DFT results

| Compound | Symmetry | System | experiment | Method | Atomic volume [A^3/atom] |
|---|---|---|---|---|---|
| D022 NbPd3 | I4/mmm | at 8 GPa | NbPd3 (I4/mmm) at ambient pressure: volume 14.90 Å³/atom (diffraction) | DFT (PBEsol) | 14.5 |